Calculated properties

* Ga₂In₂P₃F₃ (R3, no. 146): LDA formation energy from the elements -0.9 eV atom⁻¹
* ordered PtS₁.₄Se₀.₆ (P3m1, no. 156), P3m1 order with 10% unlike pairs: LDA (remark: doubtful: it includes the strain energy of another functional's geometry) formation energy from the elements -0.5 eV atom⁻¹
* Ni₈Nb₂TaTi (R3m, no. 160): r2SCAN+rVV10 (remark: doubtful: it includes the strain energy of another functional's geometry) formation energy from the elements -0.2 eV atom⁻¹
* Hg₃S₂Se (Cm, no. 8): PBEsol formation energy from the elements -0.2 eV atom⁻¹
* ordered Cd₀.₅Hg₀.₅S₀.₅Te₀.₅ (P3m1, no. 156): PBE+D3(BJ) formation energy from the elements -0.3 eV atom⁻¹
* ordered Ta₀.₅Nb₀.₅N (Pc, no. 7): SevenNet-0+D3(BJ) (machine-learned potential) formation energy from the elements -1.1 eV atom⁻¹
* ordered Sc₀.₅In₀.₅N (P3m1, no. 156): PBE formation energy from the elements -1.0 eV atom⁻¹
* ordered Cd₀.₅Hg₀.₅Se₀.₅Te₀.₅ (R3m, no. 160): LDA formation energy from the elements -0.3 eV atom⁻¹
* HfSTe (P6̄m2, no. 187): PBE+D3(BJ) formation energy from the elements -1.0 eV atom⁻¹
* AlB₃N₂P₂ (Cm, no. 8): PET-MAD-S 1.6 (machine-learned potential) formation energy from the elements -0.5 eV atom⁻¹
* SnHf₃O₈ (P4̄m2, no. 115): PBE formation energy from the elements -2.9 eV atom⁻¹
* Pt₃Se₄Te₂ (P3̄m1, no. 164): LDA (remark: doubtful: it includes the strain energy of another functional's geometry) formation energy from the elements -0.4 eV atom⁻¹
* β-FeB (Pnma, no. 62): MS2 (remark: doubtful: it includes the strain energy of another functional's geometry) formation energy from the elements -0.3 eV atom⁻¹ [measured: formation enthalpy -73 kJ/mol, or -0.3783 eV/atom (quoted from thermochemical reference data)]
* CsCl-type MoTa: optB88-vdW formation energy from the elements -0.2 eV atom⁻¹
* SnTiSr₂O₆ (I4/m, no. 87): MACE-MPA-0 (machine-learned potential) formation energy from the elements -2.8 eV atom⁻¹
* VO₂(R): PBEsol (remark: doubtful: it includes the strain energy of another functional's geometry) formation energy from the elements -2.4 eV atom⁻¹ [measured: formation enthalpy -713 kJ/mol (tetragonal)]
* Ge₂SbGaTe₅ (P3m1, no. 156), P3m1 order with 10% unlike pairs: MACE-MPA-0 (machine-learned potential) (remark: doubtful: it includes the strain energy of another functional's geometry) formation energy from the elements -0.1 eV atom⁻¹
* Sn₄Rh₆YLa (P6/mmm, no. 191): PBE formation energy from the elements -0.6 eV atom⁻¹
* MoSi3C4 (P3m1): PBE formation energy from the elements 0.0 eV atom⁻¹
* W₃Ta₂ (Fmmm, no. 69): PET-MAD-S 1.6 (machine-learned potential) formation energy from the elements -0.1 eV atom⁻¹
* InYO₃ (R32, no. 155): r2SCAN+rVV10 (remark: doubtful: it includes the strain energy of another functional's geometry) formation energy from the elements -2.9 eV atom⁻¹
* PbPd₂ (P6₃/mmc, no. 194): PBEsol (remark: doubtful: it includes the strain energy of another functional's geometry) formation energy from the elements -0.1 eV atom⁻¹
* BiAgO₂ (C2/m, no. 12): SevenNet-0 (machine-learned potential) formation energy from the elements -0.8 eV atom⁻¹
* Sc₃GaZn₂O₈ (Cm, no. 8): SevenNet-l3i5 (machine-learned potential) formation energy from the elements -2.6 eV atom⁻¹
* Sr₂KAsI₂ (P6̄m2, no. 187): PBEsol formation energy from the elements -1.5 eV atom⁻¹
* ZnPbSeTe (R3m, no. 160): PBEsol formation energy from the elements -0.3 eV atom⁻¹
* PbAu₂ (Fd3̄m, no. 227): PET-MAD-S 1.6 (machine-learned potential) formation energy from the elements -0.1 eV atom⁻¹ [measured: formation enthalpy -9.3 kJ/mol (298 K, drop solution calorimetry in liquid lead)]
* Ga₂InN₃ (P3m1, no. 156): LDA (remark: doubtful) formation energy from the elements -0.5 eV atom⁻¹
* cubic perovskite RuBaO₃ (Pm3̄m, no. 221): PBE (remark: doubtful) formation energy from the elements -1.7 eV atom⁻¹
* Sr₃Sb₄ (Fdd2, no. 43): r2SCAN formation energy from the elements -1.0 eV atom⁻¹
* GaLuGe (Imma, no. 74): revPBE+D3(BJ) (remark: doubtful: it includes the strain energy of another functional's geometry) formation energy from the elements -0.5 eV atom⁻¹
* MoN (P63/mmc): PBEsol formation energy from the elements -0.6 eV atom⁻¹ [measured: MoN (phase not stated): formation enthalpy -17 kcal/mol]